Computed values

Calculations on MgZnSnSe4 (space group I-4) with PET-MAD-S 1.6 (machine-learned potential) yield a G_Hill of 17.65 GPa, an E_VRH of 44.69 GPa, an elastic constant C11 of 44.50 GPa, an elastic constant C12 of 19.70 GPa, an elastic constant C13 of 27.90 GPa and an elastic constant C33 of 49.43 GPa.
Calculations on ordered Sn0.5Ge2.5N4 (space group F-43m) with PET-MAD-S 1.6 (machine-learned potential) yield a G_Hill of 141.2 GPa, an E_VRH of 349.4 GPa, an elastic constant C11 of 333.3 GPa, an elastic constant C12 of 166.4 GPa, an elastic constant C44 of 200.8 GPa and a ν_VRH of 0.238.
Calculations on rock-salt LaN (space group Fm-3m) with PBEsol yield a G_Hill of 72.67 GPa, an E_VRH of 183.6 GPa, an elastic constant C11 of 225.0 GPa, an elastic constant C12 of 81.15 GPa, an elastic constant C44 of 73.18 GPa and a ν_VRH of 0.263.
With PBEsol, we obtain for Cs2SeBr6 (space group Fm-3m) a G_Hill of 6.66 GPa, an E_VRH of 16.77 GPa, an elastic constant C11 of 18.17 GPa, an elastic constant C12 of 8.34 GPa and an elastic constant C44 of 8.16 GPa.
Calculations on rhombohedral graphite (C) (space group R-3m) (started as R-3m (form 1)) with rev-vdW-DF2 yield a G_Hill of 117.3 GPa, an E_VRH of 282.8 GPa, a relative energy E_rel (reference: P63/mmc structure) of 0.13 meV atom⁻¹ and a ν_VRH of 0.206. Experimentally, C (diamond, Fd-3m) has a shear modulus of 534.3 GPa (Brillouin scattering), a Young's modulus of 1141 GPa (natural diamond) and a Poisson's ratio of 0.069 (polycrystal, CVD).
Calculations on Pb2SSe (space group R-3m) with PBE yield a G_Hill of 28.56 GPa, an E_VRH of 71.91 GPa, an elastic constant C11 of 85.69 GPa, an elastic constant C12 of 26.41 GPa and an elastic constant C13 of 37.30 GPa.
Calculations on LaYbTi2O6 (space group P4/mmm) with MACE-MPA-0 (machine-learned potential) yield a G_Hill of 80.59 GPa, an E_VRH of 210.9 GPa, an elastic constant C11 of 333.7 GPa, an elastic constant C12 of 112.7 GPa, an elastic constant C13 of 111.7 GPa and an elastic constant C33 of 315.3 GPa.
With PET-OMAD-S (machine-learned potential), we obtain for Mg3Bi2 (space group Pn-3m) a G_Hill of 19.68 GPa, an E_VRH of 50.19 GPa, an elastic constant C11 of 59.74 GPa, an elastic constant C12 of 25.98 GPa and an elastic constant C44 of 21.80 GPa. Measurements on Mg3Bi2 (P-3m1) find a shear modulus of 13.4 GPa (resonant ultrasound spectroscopy) and a Young's modulus of 36 GPa (by resonant ultrasound spectroscopy).